First-principles data

Compound	Space group	System	Method	Remark	Highest zone-center phonon frequency [cm⁻¹]	experiment
antifluorite Li2O	-	+4.5% uniaxial deformation along [001]	DFT-PBEsol	without LO-TO splitting	536	unstrained Li2O (antifluorite, Fm-3m): highest zone-centre phonon 520 cm⁻¹ (powder, Raman spectroscopy)
CdBr3	C2	-	DFT-PBEsol	without LO-TO splitting	201	-